DFT results

According to r2SCAN, tetragonal Cs2BaPbCl6 [P4/mmm] has a calculated minimum direct band gap of 3.266 eV.

According to HSE06@PBE, trigonal K2TeO3 [P-3] ((0001) in-plane biaxial strain of -4.5%) has a calculated VBM–CBM gap of 4.70 eV.

According to PBE, trigonal PdAuSn2 [P-3m1] (uniaxially strained by +0.75% along [0001]) has an atomic volume of 22.2 Å3/atom.

At the PBE level, Sn3Si5Ge8 [Pmm2] shows an atomic volume of 24.8 Å3/atom.

According to HSE06, a sheet of Cd2SSe has a calculated VBM–CBM gap of 1.05 eV.

According to PBE, TiSi [Cmmm] (started as Amm2) has a density of states N(E) averaged over approximately EF ± 0.2 eV of 0.539 states/eV per atom.

At the PBE level, orthorhombic HfSiO4 [Imm2] (pressure: 7.5 GPa) shows an atomic volume of 17.9 Å3/atom. Experimentally, HfSiO4 (I41/amd) at ambient pressure has a volume of 10.73 Å³/atom (diffraction).

According to PBE+U, monoclinic Rb2V8O17 [C2/m] has a largest atomic spin magnetic moment of 1.250 Bohr magnetons.

At the PET-OMat-S+D3(BJ) (machine-learned potential) level, hexagonal ordered InSe0.5S0.5 [P-6m2] shows an atomic volume of 27.8 Å3/atom.

At the GFN1-xTB (tight binding) level, trigonal ordered Si0.5Ge0.5 [P3m1] (pressure: 1 GPa) shows a calculated minimum direct band gap of 0.440 eV.

According to PBE, rhombohedral Sb [R-3m] (uniaxially strained by -1.5% along [1-100]) has an atomic volume of 31.6 Å3/atom. In experiments on unstrained Sb (R-3m), the volume is 30.14 Å³/atom (diffraction).

At the PBEsol level, PbSb2O6-type SrSb2O6 [P-31m] (-3% uniaxial strain along [0001], other dimensions held) shows an average distance from each atom to its closest neighbor of 2.057 Å, a min. O–1NN distance of 2.001 Å and a distance from O to its farthest first-shell neighbor of 2.001 Å.